{"compound": "ordered Mg0.5Cd0.5SnO3", "space_group": "Amm2", "method": "a calculation of effective masses (r2SCAN on HSE06's structure, without spin-orbit coupling)", "remark": "or more", "hole mass in the heaviest direction [mₑ]": 50}
{"compound": "BeBaF4", "space_group": "Pnma", "method": "r2SCAN", "net moment [μB per atom]": 0.00}
{"compound": "VH2", "space_group": "I4/mmm", "experiment": "VH2 (Fm-3m): density = 4.55 g/cm³, cohesive energy = 3.42 eV per atom", "method": "r2SCAN", "density [g/cm³]": 4.44, "energy above competing phases [meV/atom]": -121, "cohesive energy [eV/atom]": 3.40, "states at Fermi level [per eV per atom]": 0.41}
{"compound": "AsOCl", "space_group": "P21/c", "method": "r2SCAN+D4", "energy of formation [eV per atom]": -1.12}
{"compound": "PdTeS", "space_group": "Pca21", "method": "HSE06", "calculated band gap [eV]": 0.90}
{"compound": "ScOBr", "space_group": "Pmmn", "method": "HSE06", "calculated least direct gap [eV]": 4.86}
{"compound": "ThSb2", "space_group": "I4/mmm", "method": "r2SCAN", "resistivity at 300 K [μΩ cm]": 26.1}
{"compound": "KZnPS4", "space_group": "I-4", "method": "r2SCAN+rVV10", "calculated least direct gap [eV]": 2.96}
{"compound": "BaNaPO4", "space_group": "P3m1", "method": "r2SCAN", "net moment [μB per atom]": 0.00}
{"compound": "Al2WO6", "space_group": "P-31m", "method": "a fit to the RPA's screening (on r2SCAN's bands)", "inverse range of the screening [Å⁻¹]": 1.47}
{"compound": "CuRhO2", "space_group": "P63/mmc", "experiment": "CuRhO2 (R-3m): volume = 11.71 Å³/atom (diffraction)", "method": "r2SCAN", "volume [Å³ per atom]": 11.7}
{"compound": "Ba3HfSb2O9", "space_group": "P3m1", "method": "r2SCAN", "volume [Å³ per atom]": 15.1}
{"compound": "RbBr3", "space_group": "P2/m", "experiment": "RbBr3 (Pnma): formation enthalpy = -100 kcal/mol (298 K)", "method": "r2SCAN+rVV10", "energy of formation [eV per atom]": -1.00}
{"compound": "Al2BeCaSi", "space_group": "I4mm", "method": "r2SCAN", "resistivity at 300 K [μΩ cm]": 21.7}
{"compound": "NaNb2PTe2", "space_group": "P-3m1", "method": "PBE", "net moment [μB per atom]": 0.00}
{"compound": "SnInLiTe4", "space_group": "I-4", "method": "r2SCAN+rVV10", "volume [Å³ per atom]": 34.1}
{"compound": "SiHBr", "space_group": "Pnma", "method": "HSE06", "calculated band gap [eV]": 3.14}
{"compound": "AgLaO2", "space_group": "P21/c", "method": "r2SCAN", "hole mass in the heaviest direction [mₑ]": 2.45, "holes' distance to the next band at their edge [eV]": 1.09, "electrons' least distance to the next band, among the states near their edge [eV]": 1.41, "holes' least distance to the next band, among the states near their edge [eV]": 0.86}
{"compound": "TaTe3", "space_group": "P21/m", "method": "r2SCAN+rVV10", "volume [Å³ per atom]": 28.3}
{"compound": "AgHf", "space_group": "P4/nmm", "method": "r2SCAN", "energy of formation [eV per atom]": -0.08}
{"compound": "Zr(CN2)2", "space_group": "C2/c", "method": "r2SCAN+rVV10", "volume [Å³ per atom]": 15.1}
{"compound": "TlAgTe", "space_group": "Pnma", "method": "r2SCAN", "electronic permittivity": 15.32}
{"compound": "W2KO6", "space_group": "P4/mmm", "method": "PBEsol, Reuss's bound at 300 K", "Reuss bulk modulus at 300 K by PBEsol [GPa]": 227.2}
{"compound": "NiMgLiSb", "space_group": "F-43m", "method": "r2SCAN", "density [g/cm³]": 5.70, "energy above competing phases [meV/atom]": 157, "cohesive energy [eV/atom]": 2.99, "states at Fermi level [per eV per atom]": 0.10}
{"compound": "AgLuS2", "space_group": "Pnma", "method": "HSE06", "calculated least direct gap [eV]": 3.06}
{"compound": "CaSnAsBr3", "space_group": "P3m1", "method": "r2SCAN+rVV10, averaged at 300 K", "mean hole mass [mₑ]": 0.73}
{"compound": "CdTh2N2", "space_group": "I4/mmm", "method": "r2SCAN", "volume [Å³ per atom]": 22.1}
{"compound": "RbHTeO3", "space_group": "P1", "method": "PBEsol", "energy of formation [eV per atom]": -1.29}
{"compound": "MoSeS", "space_group": "P-3m1", "method": "r2SCAN+rVV10", "energy of formation [eV per atom]": -0.86}
{"compound": "Pt2PdIr2Li4", "space_group": "R-3m", "method": "r2SCAN+rVV10", "spin polarisation of the current, negative for the minority spin [%]": 0.0, "root-mean-square Fermi velocity [10⁵ m/s]": 5.90, "lowest plasma frequency of any direction [eV]": 0.88, "resistivity times mean free path [10⁻¹⁶ Ω m²]": 9.0, "resistivity times mean free path, along the best axis [10⁻¹⁶ Ω m²]": 6.0, "resistivity times mean free path, along the worst axis [10⁻¹⁶ Ω m²]": 332.0}
{"compound": "NbAs", "space_group": "I41md", "method": "vdW-DF3-opt2", "energy of formation [eV per atom]": -0.71}
{"compound": "ThNBr", "space_group": "P4/nmm", "method": "DD-r2SCANH with spin-orbit coupling", "excess of the least direct gap over the band gap by DD-r2SCANH [eV]": 0.08}